Simulation summary

hcp Cd in P63/mmc | revTPSS | longitudinal wave velocity v_l 3.33 km s⁻¹ | shear wave velocity 1.79 km s⁻¹ | T_Debye 212 K; vs experiment: longitudinal speed of sound = 2.8 km/s, transverse speed of sound = 1.5 km/s (polycrystal, 293 K), Debye temperature = 172 K (calorimetric, specific heat)
antifluorite Na2Se | r2SCAN+rVV10 | lattice parameter along the a axis 6.751 Å; vs experiment: a = 6.81 Å (fluorite, X-ray diffraction)
Cu3 K1 S2 in C2/m, no. 12, structure relaxed at the r²SCAN level | LC-ωPBE | calculated bandgap energy 6.34 eV; vs experiment: band gap = 1.46 eV (powder, UV-vis absorption)
marshite (CuI) | B3LYP (remark: of the electrons alone, at long wavelengths) | RI 2.19 | birefringence Δn 0.000; vs experiment: refractive index = 2.346 (at 589 nm, 298 K)
Mn2 Mo3 O8 in P63mc, no. 186 | hybrid DFT (HSE06) | E_form -1.99 eV atom⁻¹
Ga1 S9 Sb1 Tb4 in Aea2, no. 41 | r2SCANh | V/N 22.1 Å^3/atom; vs experiment: volume = 21.94 Å³/atom (293 K, diffraction)
CeRhIn5 in P4/mmm | DFT-PBE | V/N 24.0 Å^3/atom
brucite Mg(OH)2 | HSEsol (remark: of the electrons alone, at long wavelengths) | RI 1.58 | birefringence Δn 0.00696; vs experiment: refractive index = 1.57, size of the birefringence = 0.021 (brucite)
O3-LiCoO2 | DFT-PBE | lattice parameter along the a axis 2.849 Å | length of lattice vector c 14.019 Å; vs experiment: a = 2.813, c = 14.042 Å (layered R-3m, polycrystal, powder XRD Rietveld)
Ba1 O4 S1 in Pnma, no. 62 | PBE+D3 | elastic constant C33 104 GPa | elastic constant C44 5.0 GPa | elastic constant C66 21.6 GPa
Se4 Sn2 Sr1 in Fdd2, no. 43, lattice parameters and atomic positions from r2SCAN+rVV10 | CAM-B3LYP (remark: it relaxed far from the starting structure) | calculated bandgap energy 4.38 eV
Cl1 Tl1 in Pm-3m, no. 221 | DFT (r2SCAN) | V/N 28.3 Å^3/atom; vs experiment: volume = 29.68 Å³/atom (diffraction)